InNaO [No. 123] was studied in LDA, where its cell volume per atom equals 15.7 Å^3/atom.

Within PET-OMat-S (machine-learned potential), CsNaCd8Bi6 [Pmmm] (+0.75% biaxial strain in the (001) plane) is found to have a cell volume per atom of 33.9 Å^3/atom.

Within rev-vdW-DF2, NbMo3S7Se [Pm] (+3% biaxial strain in the (001) plane) is found to have a cell volume per atom of 19.3 Å^3/atom.

Fe14CoNi [No. 65] (under biaxial strain of -1% in the (001) plane) was studied in EAM (force field), where its cell volume per atom equals 11.5 Å^3/atom.

Within PET-OMat-S (machine-learned potential), TiPt2NiSi4 [No. 6] is found to have a cell volume per atom of 14.7 Å^3/atom.

NbPtS2Se2 [No. 44] was studied in PBEsol, where its cell volume per atom equals 20.3 Å^3/atom.

Experiment gives Mn2Sb (P4/nmm) a volume of 18.17 Å³/atom (diffraction). Within PBEsol, Mn2Sb (dimanganese antimonide) [No. 129] (FM state) is found to have a cell volume per atom of 15.7 Å^3/atom.

Within r²SCAN, NiAl2 [No. 164] (under biaxial strain of +1.5% in the (0001) plane) is found to have a cell volume per atom of 13.7 Å^3/atom.